Computed values

When unstrained ThO2 (Fm-3m) is measured, the band gap is 5.75 eV. At the r2SCAN level, cubic thoria (-1% (001) biaxial strain) shows a computed energy gap of 4.91 eV.
According to MACE-MPA-0 (machine-learned potential), BaSrRu2O6 (space group Imm2, #44) (-1.6% (001) biaxial strain) has a strain energy Es of 5.081 meV per atom and a half-trace of the in-plane stress tensor (compression negative) of -3.982 GPa.
In experiments on In0.5Al0.5N (alloy, wurtzite, P63mc), the optical gap is 2.56 eV (film, sputtered on sapphire, degenerate n-type 10^20-10^21 cm-3, Burstein-Moss shifted). According to HSE06@PBE, ordered In0.5Al0.5N (space group P3m1, #156) (-1.5% (0001) biaxial strain) has a computed energy gap of 2.10 eV.
According to PBEsol, ZrSi5C6 (space group P3m1, #156) has a me* of 0.84 mₑ.
At the r2SCAN level, CeNiSi2 (space group Cmcm, #63) shows an average DOS within approximately ±0.2 eV of the Fermi level of 0.922 states/eV per atom.
According to PBE, ScNiO3 (space group R3, #146) (same cell size and shape as GaNiO3) (remark: doubtful: the cells may be in different spin or electronic states, so their differences needn't come from the stated change) has an average DOS within approximately ±0.2 eV of the Fermi level of 0.828 states/eV per atom, a spin polarization around the Fermi energy of -3.03 % and a largest single-site spin moment (m_max) of 0.797 Bohr magnetons.
At the PBE level, NaLaRu2O6 (space group Amm2, #38) (+2% (001) biaxial strain) shows an atomic volume of 12.2 Å³/atom.
At the PBEsol level, wurtzite ZnO (space group P63mc) (+1.5% uniaxial strain along [11-20], other dimensions held) shows a strain energy Es of 1.635 meV per atom and an axial stress under uniaxial loading (tensile positive) of 2.989 GPa.
Experimentally, ScSb (Fm-3m) has a formation enthalpy of -224 kJ/mol, or -1.161 eV/atom (298 K, direct synthesis calorimetry). At the revPBE level, rock-salt ScSb (space group Fm-3m) shows a formation enthalpy of -0.94 eV atom⁻¹.
According to PET-OMat-S (machine-learned potential), Cd6S3SeTe2 (space group P3m1, #156) has an atomic volume of 30.0 Å³/atom.
According to r²SCAN+D3(BJ), Ga3P2As (space group P-3m1, #164) (same cell size and shape as In3P2As) has an average DOS within approximately ±0.2 eV of the Fermi level of 0.527 states/eV per atom.
According to PW91, CaF2 (space group Fm-3m) has a lowest optical phonon frequency at Γ (imaginary shown as negative) of 234.8 cm^-1.
At the revTPSS level, Au2PdIn (space group Pmmm, #47) shows an average DOS within approximately ±0.2 eV of the Fermi level of 0.458 states/eV per atom and a mean Fermi velocity ⟨vF⟩ of 6.502 10⁵ m/s.
At the PBE level, Cs3KAg2Sb2 (space group Pm, #6) ((001) biaxial strain, ε∥ = +3%, ε⊥ = 0) shows a strain energy Es of 5.695 meV per atom and a half-trace of the in-plane stress tensor (compression negative) of 0.694 GPa.
According to LDA, Hf3Nb3Si2 (space group R32, #155) has an average DOS within approximately ±0.2 eV of the Fermi level of 1.236 states/eV per atom.
At the PBE level, a sheet of cadmium(II) fluoride shows an ionisation energy of 8.77 eV.
At the MS2 level, L11 PtPd (-3% (0001) biaxial strain) shows an atomic volume of 14.3 Å³/atom.
At the LDA level, BaK3 (space group Fm-3m, #225) (remark: doubtful) shows a mean Fermi velocity ⟨vF⟩ of 4.531 10⁵ m/s.
According to PET-OMat-S (machine-learned potential), InGa2Sb2As (space group Imm2, #44) (same cell size and shape as InAl2Sb2As) has a lowest optical phonon frequency at Γ (imaginary shown as negative) of 52.37 cm^-1.
According to r2SCAN, 3C-germanium carbide has a computed energy gap of 1.90 eV.
At the BLYP level, a sheet of TiSSe (under an in-plane biaxial strain of +1.2%) shows a strain energy Es of 2.661 meV per atom and a mean in-plane 2D stress (positive = tensile) of 0.943 N/m.
According to PET-OMat-S (machine-learned potential), AgCuNiBi (space group F-43m, #216) has an atomic volume of 17.2 Å³/atom.
According to r²SCAN+rVV10, Hf2N2S (space group P6_3/mmc, #194) (-3% (0001) biaxial strain) has a computed energy gap of 1.22 eV.
At the PET-OMat-S (machine-learned potential) level, Zr2Co2BiSb (space group R3m, #160) shows a lowest optical phonon frequency at Γ (imaginary shown as negative) of 111.4 cm^-1.
At the r²SCAN+rVV10 level, RuGe (space group Pm-3m, #221) shows an atomic volume of 13.6 Å³/atom.
According to r2SCAN, NbWO4 (space group I-4m2) has an a of 3.986 Å, a c of 8.518 Å, a ρ_calc of 8.360 g/cc, a mean distance to the closest neighbouring atom of 1.993 Å, a shortest Nb–neighbor distance in the first coordination shell of 1.993 Å and a longest Nb bond length in the first coordination shell of 2.148 Å.
Experiment gives ZnSiO3 (C2/c) a volume of 11.05 Å³/atom (diffraction). According to rigid-ion Morse (force field), ilmenite-type zinc metasilicate has an atomic volume of 9.1 Å³/atom.
At the rigid-ion Morse (force field) level, Ni2ZrTiO6 (space group R3, #146) shows a stiffness matrix element C44 of 57.19 GPa, a ν_VRH of 0.304, a polycrystalline longitudinal elastic wave velocity vl of 7.034 km s⁻¹, a vt (polycrystal) of 3.734 km s⁻¹ and a ΘD (elastic) of 557.9 K.
At the GW (G0W0@PBE) level, Ge2HfSiN4O2 (space group P1, #1) shows a computed energy gap of 4.64 eV.
At the PET-MAD-S 1.6 (machine-learned potential) level, InBAsSb (space group Pm, #6) shows a formation enthalpy of 0.22 eV atom⁻¹.
According to PBEsol, KAsSiO (space group R3m) has a me* of 0.33 mₑ.
At the LAK level, PbSi2N4 (space group I-42d) (remark: doubtful: it includes the strain energy of another functional's geometry) shows a formation enthalpy of -0.36 eV atom⁻¹.